1. AgGa2AsSe2 (I-4m2, No. 119), (100) facet, 8.0 Å thick layer: HSE12 calculated band gap 0.67 eV
2. AlGaIn6N6As2 (Cm, No. 8): rev-vdW-DF2 near-Fermi-level density of states (DOS, window half-width ≈ 0.4 eV) 0.109 states/eV per atom, ΔH_mix relative to AlIn3N3As (Pm) and GaIn3N3As (Pm) -0.251 meV atom⁻¹
3. ZnMoN2 (P63mc, No. 186), (11-20) facet, 4.3 Å thick layer: DFT (r2SCAN) (remark: doubtful: the gap is so narrow that the bands may be crossed or inverted) calculated minimum direct band gap 0.414 eV
4. CsC2N5 (C2/c, No. 15), B_C (2-fold site), site fraction 1/8: DFT-PBEsol substitutional energy 2.14 eV
5. zinc-blende InP (F-43m): DFT (LDA) polycrystalline shear modulus in the Voigt-Reuss-Hill approximation 34.04 GPa, Hill-averaged Young's modulus 88.07 GPa, stiffness matrix element C11 100.8 GPa, stiffness matrix element C12 56.30 GPa, stiffness matrix element C44 45.24 GPa, polycrystalline Poisson's ratio ν (Hill average) 0.294 [lab value: shear modulus 33 GPa, Young's modulus 93.8 GPa (zincblende, isotropic polycrystal average), C11 102 GPa (zincblende), C12 56.1 GPa (298 K), C44 46 GPa, Poisson's ratio 0.369 (zincblende, single crystal, 300 K, stress and transverse strain within {111} plane, from measured elastic constants, ultrasonic wave velocities)]
6. BaCu2O3 (Cmmm), neutral O vacancy (3-fold site), 36-atom cell: DFT (LDA) near-Fermi-level density of states (DOS, window half-width ≈ 0.4 eV) 0.309 states/eV per atom
7. Hf4Ta2Al3C3 (C2/c, No. 15), neutral Vac_Al (8-fold site), supercell size: 24 atoms: hybrid DFT (HSE06) near-Fermi-level density of states (DOS, window half-width ≈ 0.4 eV) 0.369 states/eV per atom
8. Hf2ZrN (Cmmm, No. 65): BLYP near-Fermi-level density of states (DOS, window half-width ≈ 0.4 eV) 0.562 states/eV per atom
9. YGa3 (R-3m, No. 166), (10-11) facet, 10.4 Å thick layer: WC near-Fermi-level density of states (DOS, window half-width ≈ 0.2 eV) 0.412 states/eV per atom
10. WSe6ICl6 (P-1), neutral Se vacancy (site 2 of 3), 28-atom cell: HSE06+D3(BJ) (remark: doubtful: the run may have ended in a false, metastable or unconverged electronic or spin state) near-Fermi-level density of states (DOS, window half-width ≈ 0.4 eV) 0.316 states/eV per atom
11. SrAg2In5 (Immm, No. 71): DFT (r2SCAN) average volume per atom 25.2 Å3/atom
12. Hf3Ru2Ni (P4/mmm, No. 123), (110) facet, 4.5 Å thick layer: DFT (r2SCAN) near-Fermi-level density of states (DOS, window half-width ≈ 0.2 eV) 0.592 states/eV per atom
13. CsYbCoS3 (Cmcm, No. 63), neutral Yb_i, supercell size: 36 atoms: DFT-PBEsol (remark: doubtful) greatest distance moved by any host atom 0.512 Å
14. HgZn5Se6 (R3, No. 146), neutral Zn_i, 24-atom cell, chemical potentials of the pure elements: DFT-PBEsol formation enthalpy 1.96 eV
15. NiCuAl2 (Fm-3m, No. 225), Fe_Al, site fraction 1/16: rVV10 near-Fermi-level density of states (DOS, window half-width ≈ 0.4 eV) 0.321 states/eV per atom, spin polarisation near the Fermi level -12.49 %, net spin magnetization integrated over the cell 2.909 μ_B, maximum spin magnetic moment on a single atom 2.487 μ_B
16. AuSb (Fm-3m), (110) surface, 8.0 Å film: DFT (r2SCAN) surface energy σ 0.62 J/m^2